Simulation summary

The neutral Ne interstitial in monoclinic PbGeO$_3$ (lead metagermanate) (C2/m) (30-atom cell, from the pure elements) was studied in PBEsol, where its formation energy E$_f$ equals 1.48 eV.

Within PBE, trigonal C1 Ti1 W1 (P3m1) is found to have a single-crystal elastic constant C13 of 126.5 GPa, a single-crystal elastic constant C33 of 463.8 GPa and a single-crystal elastic constant C44 of 104.4 GPa.

Within r2SCAN, orthorhombic ordered InAs$_{0.25}$Sb$_{0.75}$ (Amm2) is found to have an average volume per atom of 33.6 A^3/atom.

Within PET-OMat-S (machine-learned potential), tetragonal Ge2 Ir1 Ni1 Pd2 (P$\bar{4}$m2) is found to have a single-crystal elastic constant C44 of 26.51 GPa, a Voigt-Reuss-Hill Poisson ratio ν$_{VRH}$ of 0.383, a longitudinal sound speed in the polycrystalline material of 4.374 km/s, a shear sound speed (polycrystalline) of 1.905 km/s and a θ$_D$ from elastic constants of 260.2 K.

Within PBE, NiAs-type PtSb (P6$_3$/mmc) is found to have an average volume per atom of 21.4 A^3/atom. Experimentally, it has a volume of 20.10 Å³/atom (diffraction).

Within r2SCAN, the (100) surface of Ru5Rh (C2/m) (19.6 Å film) is found to have a DOS within ~0.2 eV of E$_F$ of 1.114 states/eV per atom.

Within PBEsol, α-tantalum metal(001) surface (16.4 Å film) is found to have a WF of 3.92 eV. Measurements on it find a work function of 4.15 eV (single crystal, (001) face).

orthorhombic Br3 Cl3 Cs2 Ge1 Sn1 (Pmmm) was studied in PBEsol, where its average volume per atom equals 33.1 A^3/atom.

Within PBEsol, SnSi5Ge6 (Pm) (remark: doubtful: the gap is so narrow that the bands may be inverted) is found to have an average electron effective mass of 0.27 m_0.

Within PET-OMAD-S (machine-learned potential), ZrNb2 (Fmmm) is found to have a lowest zone-centre optic mode frequency (negative when imaginary) of 58.58 cm⁻¹.

trigonal In3 P1 Sb2(11$\bar{2}$0) surface (P3m1) (8.9 Å film) was studied in PBEsol, where its VBM depth below vacuum equals 4.77 eV.

Within PW91, huebnerite manganese(II) tungstate(001) surface (10.0 Å film) is found to have a net spin moment of 0.83 μ_B/atom.